Calculations on a neutral vacancy on the fluorine sublattice (5-fold site) in tetragonal Fr4TlF5 (I4, #79) (supercell of 40 atoms) with DD-PBE0 yield a theoretical max. energy gap near EF of 3.904 eV, a theoretical E_LUMO − E_HOMO of 2.826 eV, a net spin magnetic moment per cell of 1 μ_B and a maximum local spin moment of 0.165 μ_B.
With SOGGA, we obtain for hexagonal YbZnSn (P63mc, #186) (remark: doubtful: it includes the strain energy of another functional's geometry) an E_f of -0.66 eV per atom.
With PBEsol, we obtain for tetragonal HfTa3WC5 (I4mm, #107) a near-Fermi-level density of states (DOS, window half-width ≈ 0.2 eV) of 0.321 states/eV per atom, a Hill shear modulus of 216.2 GPa, a Hill Young's modulus EH of 532.9 GPa, a C11 of 597.6 GPa, a C12 of 264.4 GPa and a C13 of 130.4 GPa.
Calculations on Ni substituting for Ru (next to 1 Ag, 7 Al, 2 Co and 4 Ru) in Ru3CoAgAl5 (Cm) (1 in 9) with r²SCAN+rVV10 (remark: doubtful: it includes the strain energy of another functional's geometry) yield a substitutional energy of 0.86 eV.
Calculations on cobalt at the nickel position in cubic ScNi4Ga (F-43m, #216) (substituted fraction x = 1/16) with vdW-DF-cx yield a near-Fermi-level density of states (DOS, window half-width ≈ 0.4 eV) of 0.797 states/eV per atom.
With PBEsol, we obtain for carbon at the nitrogen position in trigonal TiMoN2 (P-3m1, #164) (substituted fraction x = 1/18) a substitutional energy of 2.09 eV.
With HISS+SOC, we obtain for rhombohedral Cd2HgO3 (11-20) (R-3m, #166) (5.1 Å slab) (remark: doubtful: it includes the strain energy of another functional's geometry) a surface energy of 0.68 J/m^2.
With LDA, we obtain for tetragonal Pt4Ni4Ga (I4/mmm, #139) a theoretical VBM–CBM gap of 0.00 eV.
Calculations on a neutral manganese-on-palladium antisite defect (next to 4 Mn and 8 Pd) in tetragonal MnPd6Al (P4/mmm, #123) (32-atom supercell, elemental reference states) with r²SCAN+rVV10 (remark: doubtful: it includes the strain energy of another functional's geometry) yield a formation energy of -0.51 eV.
With HSE06, we obtain for orthorhombic Sr3AsBi (100) (Pmmn, #59) (9.6 Å slab) an electron affinity (EA) of 3.44 eV.
Calculations on a neutral Ge vacancy (site 3 of 3) in La2Rh3ZnGe4 (P-4m2) (30-atom cell, from the pure elements) with HSE06 (remark: doubtful: it includes the strain energy of another functional's geometry) yield a formation energy of 1.90 eV.
Calculations on orthorhombic TlGaO2 (Ima2, #46) with PBEsol yield a mh* (harmonic average over directions) of 1.238 m_0, a Hill shear modulus of 24.94 GPa, a Hill Young's modulus EH of 67.04 GPa, a Hill-averaged Poisson ratio of 0.344 and a longitudinal wave speed cL in a polycrystal of 3.572 km/s.
Calculations on tetragonal NiIn3 (100) (P42/mnm, #136) (6.8 Å slab) with HSEsol yield a theoretical VBM–CBM gap of 0.00 eV.
With r²SCAN, we obtain for a neutral copper-on-silicon antisite defect in orthorhombic Cu6InSi (Pmm2, #25) (32-atom supercell, elemental reference states) a formation energy of 0.32 eV.
Calculations on a neutral vacancy on the zinc sublattice (next to 4 Se) in tetragonal CdZn3S2Se2 (P-4m2, #115) (supercell of 32 atoms) with HSE06 yield a theoretical max. energy gap near EF of 2.245 eV and a theoretical E_LUMO − E_HOMO of 0.000 eV.
Calculations on tetragonal TiTa4Nb5 (101) (P4/mmm, #123) (9.6 Å slab) with PBEsol (remark: doubtful) yield a near-Fermi-level density of states (DOS, window half-width ≈ 0.2 eV) of 1.214 states/eV per atom.
With PBEsol, we obtain for a neutral iron-on-nickel antisite defect in inverse spinel NiFe2O4 (Imma, #74) (supercell of 28 atoms) (remark: doubtful) a near-Fermi-level density of states (DOS, window half-width ≈ 0.4 eV) of 0.614 states/eV per atom, a spin polarization near the Fermi level of -87.94 %, a net spin magnetic moment per cell of 18 μ_B and a maximum local spin moment of 3.223 μ_B.
With SevenNet-l3i5 (machine-learned potential), we obtain for alpha-ZrSi (110) (6.6 Å slab) a surface energy of 1.81 J/m^2.
With MS2, we obtain for monoclinic Pb4S3Se (001) (P21/m, #11) (11.9 Å slab) (remark: doubtful: it includes the strain energy of another functional's geometry) a surface energy of 0.21 J/m^2.
Calculations on monoclinic ZrTiSb2 (P21, #4) with PBEsol yield a bulk modulus of 114 GPa.
With SOGGA, we obtain for a neutral tin-on-antimony antisite defect in monoclinic Ag2SnSbTe4 (P2/m, #10) (supercell of 32 atoms) a near-Fermi-level density of states (DOS, window half-width ≈ 0.4 eV) of 0.354 states/eV per atom.
With PBEsol, we obtain for arsenic at the oxygen position (site 1 of 3) in brownmillerite-type Ca2Al2O5 (with 10% arsenic) a net spin magnetic moment per cell of 1 μ_B and a maximum local spin moment of 0.458 μ_B.
With HSE06, we obtain for a neutral Bi vacancy (site 2 of 2) in Sc5SbBi4 (Immm) (30-atom cell) a near-Fermi-level density of states (DOS, window half-width ≈ 0.4 eV) of 0.211 states/eV per atom.
As measured, PrCuSb2 (P4/nmm) has a saturation moment per atom of 0.35 μB (layered tetragonal, single crystal, in a saturating field, along c, 3 K, SQUID magnetisation). With r²SCAN, we obtain for PrCuSb2 (P4/nmm) a net magnetic moment μ of 0.54 μB/atom.